DFT results

Within r2SCAN+D3(BJ), a sheet of TaSe2 (P-6m2) (2 layers) is found to have a density of states within about 0.2 eV of the Fermi level of 0.775 states/eV per atom.
Within r2SCAN+rVV10, the neutral molybdenum vacancy (VMo) in Rb2MoBr5I (No. 107) (36 atoms per supercell) is found to have a density of states within about 0.4 eV of the Fermi level of 0.352 states/eV per atom, a spin polarisation near the Fermi level of 81.30 %, a net spin moment of the cell of 6.001 μB and a largest spin moment on one atom of 1.703 μB.
Within HSE06, S substituting for O (next to 1 Si) in sillimanite (Al2SiO5) (Pnma) (1 in 20) is found to have a theoretical widest gap near the Fermi level of 5.781 eV and a theoretical gap between filled and empty levels of 5.781 eV. Experiment gives undoped Al2SiO5 (Pnma) a band gap of 9.1 eV (single crystal, XPS valence edge plus core-level electron energy loss onset).
Rb2KCu3As2 (No. 166) was studied in r2SCAN, where its elastic constant C33 equals 49.14 GPa, its elastic constant C44 equals 10.73 GPa, its Poisson's ratio (Hill average) equals 0.357, its longitudinal speed of sound in a polycrystal equals 2.857 km/s, its transverse speed of sound in a polycrystal equals 1.347 km/s and its elastic Debye temperature equals 151.1 K.
Within rev-vdW-DF2, a pyrite lithium superoxide(001) slab (film 12.0 angstroms in thickness) is found to have a density of states within about 0.2 eV of the Fermi level of 0.349 states/eV per atom.
RuRh3 (P63/mmc) was studied in SG4, where its volume equals 13.5 Å³/atom.
Sc6Zn5Sn (No. 65) was studied in HSE06, where its theoretical band gap equals 0.00 eV.
Within DD-RSH-CAM, Ge substituting for O (next to 2 Sn) in La2Sn2O7 (Fd-3m) (1 in 28) (remark: doubtful) is found to have a theoretical widest gap near the Fermi level of 2.441 eV. In the lab, undoped La2Sn2O7 (cubic, Fd-3m) shows an optical gap of 3.93 eV (hydrothermal powder, 13 nm crystallites, from absorption edge, UV-vis diffuse reflectance).
The (11-20) surface of PtNi2Cu3 (P-6m2) (3.9 Å film) was studied in SevenNet-0 (machine-learned potential), where its surface energy equals 1.72 J/m2.
Within HISS, neutral nitrogen at an interstitial site (N_i) in Pd6CuGa (No. 123) (32 atoms per supercell) (remark: doubtful: the cells may differ in a second way, such as a distortion that only some of them made, so their differences needn't come from the stated change) is found to have a density of states within about 0.4 eV of the Fermi level of 0.488 states/eV per atom.
Within PBEsol, Ag8Ga2Sb (No. 12) is found to have a mean distance from Ag to its 8 nearest neighbours of 2.863 Å.
MgRhCuSn (No. 216) was studied in HSE06 (remark: doubtful: it includes the strain energy of another functional's geometry), where its formation energy equals -0.45 eV/atom.
Within HSE06, an YHfPt4Ga2(11-20) slab (No. 187) (film 10.7 angstroms in thickness) (remark: doubtful: it includes the strain energy of another functional's geometry) is found to have a surface energy of 1.65 J/m2.
Within r2SCAN+D3(BJ)-ATM, Cs2V5O13 (No. 107) is found to have a largest spin moment on one atom of 0.603 μB.
Within optB88-vdW, a (10-10) surface slab of Ca2MgIn6 (around 11 Å in thickness, indices relative to the ordered structure's axes, outermost In exchanged for Tl) is found to have a work function of 3.61 eV.
Within rev-vdW-DF2, an antimony dopant on a hafnium site (Sb_Hf) in hafnium pyrovanadate (HfV2O7) (No. 205) (1 of 4 replaced) is found to have a theoretical widest gap near the Fermi level of 2.466 eV and a theoretical gap between filled and empty levels of 0.000 eV.